{"formula": "ordered Mg0.4Zn0.6S0.2Se0.8(010) surface", "sg": "Imm2", "case": "slab thickness = 8.1 Å", "xc": "DFT-PBEsol", "calculated band gap [eV]": 2.1}
{"formula": "InPdZr6(100) surface", "sg": "I4/mmm", "case": "slab thickness = 11.0 Å", "xc": "HSE12s", "calculated band gap [eV]": 0.0}
{"formula": "Na4SnSe4", "sg": "P-421c", "case": "(101) surface, 10.8 Å film", "xc": "DFT-HSE06", "calculated band gap [eV]": 2.7, "experimental value": "bulk Na4SnSe4 (tetragonal): band gap 2.17 eV (single crystal)"}
{"formula": "Ni3Co2Fe3(110) surface", "sg": "P4mm", "case": "slab thickness = 6.9 Å", "xc": "DFT-PBEsol", "calculated band gap [eV]": 0.0}
{"formula": "SnRu5Ti4(110) surface", "sg": "P4/mmm", "case": "slab thickness = 8.7 Å", "xc": "HISS", "calculated band gap [eV]": 0.0}
{"formula": "YbB12(001) surface", "sg": "Fm-3m", "case": "slab thickness = 11.2 Å", "xc": "DFT-HSE06", "remark": "4f levels left out", "calculated band gap [eV]": 0.0, "experimental value": "bulk YbB12 (cubic UB12-type, Fm-3m): band gap 0.01 eV (high-resolution photoemission spectroscopy)"}
{"formula": "SnPbSe2", "sg": "R3m", "case": "two-dimensional (2D) nanosheet, 4-layer", "xc": "DFT-HSE06", "calculated band gap [eV]": 0.0}
{"formula": "CoPd", "case": "(0001) film, about 8 Å thick ({111} on the underlying cubic axes), with Ag for the outermost Pd", "xc": "DFT-HSE06", "calculated band gap [eV]": 0.0}
{"formula": "RhAsP", "sg": "P21", "xc": "TASK", "calculated band gap [eV]": 0.5}
{"formula": "MoCr2W2ZrN6", "sg": "P312", "xc": "sX-LDA", "calculated band gap [eV]": 0.0}
{"formula": "AlNiRhY2(100) surface", "sg": "Imm2", "case": "slab thickness = 8.2 Å", "xc": "DFT-PBEsol", "calculated band gap [eV]": 0.0}
{"formula": "InCu3Se4", "sg": "I-42m", "xc": "DFT-PBEsol", "calculated band gap [eV]": 0.0}
{"formula": "Ga4Sc2La(100) surface", "sg": "Immm", "case": "slab thickness = 8.1 Å", "xc": "DFT-HSE06", "calculated band gap [eV]": 0.0}
{"formula": "Ag2CuNTe4", "sg": "P-421m", "xc": "DFT-HSE06", "calculated band gap [eV]": 0.0}
{"formula": "NaN3", "sg": "R-3m", "case": "(10-10) surface, 5.3 Å film", "xc": "HSE12s", "calculated band gap [eV]": 3.0}
{"formula": "Sn3Sc", "sg": "P63/mmc", "xc": "DFT-HSE06", "calculated band gap [eV]": 0.0}